Computed values

compound, symmetry, experiment, method, result
SrPd2H3, #71, -, DFT (r2SCAN), volume per atom 11.8 Å³ per atom
CsMgH3, #166, -, DFT (r2SCAN), magnetization M 0.00 μB per atom
SrPbAlNbO6, #131, -, DFT (r2SCAN), enthalpy of formation -2.82 eV per atom
Sr2SiSeS3, #4, -, DFT (r2SCAN), mass density 3.46 g/cc; decomposition energy ΔEd (compound minus competing phases) 19 meV/atom; cohesive energy Ec 4.56 eV per atom
Ba4Sb2ICl, #166, -, hybrid DFT (HSE06), calculated energy gap 1.48 eV
Zr5Si3, #140, -, DFT (r2SCAN), magnetization M 0.00 μB per atom
zinc-blende GaSb, -, "refractive index = 3.82 (zincblende, at 1708 nm)", "an independent-particle absorption spectrum (r2SCAN+rVV10, shifted to G0W0's gap)", birefringence at 1064 nm 0.000; n at 1064 nm 3.97; calculated absorption onset relative to the band gap 0.06 eV
Cs2CaGeBr6, #225, -, r2SCAN+rVV10, volume per atom 35.0 Å³ per atom
MoSe2, #187, "MoSe2 (P63/mmc): smallest direct gap = 1.47 eV (single crystal, optical absorption), density = 6.9 g/cm³", HSE06+D3, calculated Eg (direct) 2.13 eV; mass density 6.79 g/cc; decomposition energy ΔEd (compound minus competing phases) 51 meV/atom
Li5Hg2Bi, #123, -, r2SCAN+rVV10, enthalpy of formation -0.43 eV per atom
CaSiH, #166, -, r2SCAN+rVV10, decomposition energy ΔEd (compound minus competing phases) 34 meV/atom; density of states at the Fermi level 0.16 per eV per atom
SrAu, Cmcm, -, "r2SCAN, from the optical spectrum", plasma frequency of the Drude term 4.45 eV